DFT results

[DFT (PBEsol)] Ge2HfV (P4/mmm, No. 123) (remark: not the ground state; without LO-TO splitting): highest zone-center phonon frequency = 281 cm-1
[PET-OMAD-S (machine-learned potential)] pyrite-type OsS2 (Pa-3, No. 205) (remark: without LO-TO splitting): highest zone-center phonon frequency = 451 cm-1
[DFT-LDA] InLi2Mg (Fm-3m, No. 225) (remark: without LO-TO splitting): highest zone-center phonon frequency = 347 cm-1
[DFT (PBEsol)] rock-salt PbS, at 1 GPa (remark: without LO-TO splitting): highest zone-center phonon frequency = 79 cm-1; vs expt.: PbS (Fm-3m) at ambient pressure: highest zone-centre phonon 65 cm⁻¹ (at 300 K)
[PET-OMAD-S (machine-learned potential)] GaP, at 2 GPa (remark: without LO-TO splitting): highest zone-center phonon frequency = 359 cm-1; vs expt.: GaP (F-43m) at ambient pressure: highest zone-centre phonon 366 cm⁻¹ (300 K, infrared reflectivity)
[DFT (PBEsol)] AgAsBr6Cs2 (Fm-3m, No. 225) (remark: without LO-TO splitting): highest zone-center phonon frequency = 172 cm-1
[DFT (PBE)] B2 AlRu, at 10 GPa (remark: without LO-TO splitting): highest zone-center phonon frequency = 337 cm-1
[DFT (PBEsol)] half-Heusler LuNiSb (F-43m, No. 216) (remark: without LO-TO splitting): highest zone-center phonon frequency = 196 cm-1
[DFT (PBEsol)] CdMgSe2 (R3m) (remark: without LO-TO splitting): highest zone-center phonon frequency = 278 cm-1
[DFT (PBEsol)] GeHfNi (F-43m, No. 216) (remark: without LO-TO splitting): highest zone-center phonon frequency = 250 cm-1
[PET-OMAD-S (machine-learned potential)] rock-salt ZrN (Fm-3m) (remark: without LO-TO splitting): highest zone-center phonon frequency = 502 cm-1
[DFT (PBEsol)] BiLi2Na (Fm-3m, No. 225) (remark: without LO-TO splitting): highest zone-center phonon frequency = 283 cm-1
[DFT (PBEsol)] RuNi (R-3m) (remark: without LO-TO splitting): highest zone-center phonon frequency = 248 cm-1
[PET-OMat-S (machine-learned potential)] Mo2ZrCN2 (P3m1) (remark: without LO-TO splitting): highest zone-center phonon frequency = 631 cm-1
[PET-OMAD-S (machine-learned potential)] BaAlGeH (P3m1) (remark: without LO-TO splitting): highest zone-center phonon frequency = 1229 cm-1; vs expt.: highest zone-centre phonon 1250 cm⁻¹ (powder, infrared and inelastic neutron scattering)
[DFT (PBEsol)] antifluorite Li2O (remark: without LO-TO splitting): highest zone-center phonon frequency = 539 cm-1; vs expt.: highest zone-centre phonon 520 cm⁻¹ (antifluorite, powder, Raman spectroscopy)